Computed values

NiMg2O3 (Immm) by rigid-ion Morse (force field) => volume 9.4 Å³/atom
AlFe2TiO6 (P4/mmm) by SevenNet-l3i5 (machine-learned potential) => volume 10.9 Å³/atom
Sr2CuWO6 (I4/m), +0.75% biaxial strain in the (100) plane by DFT (PBEsol) => volume 12.4 Å³/atom; vs experiment: unstrained Sr2CuWO6 (I4/m): volume 12.32 Å³/atom (diffraction)
Sn2AuNi (P21/m) by DFT (PBEsol) => volume 18.7 Å³/atom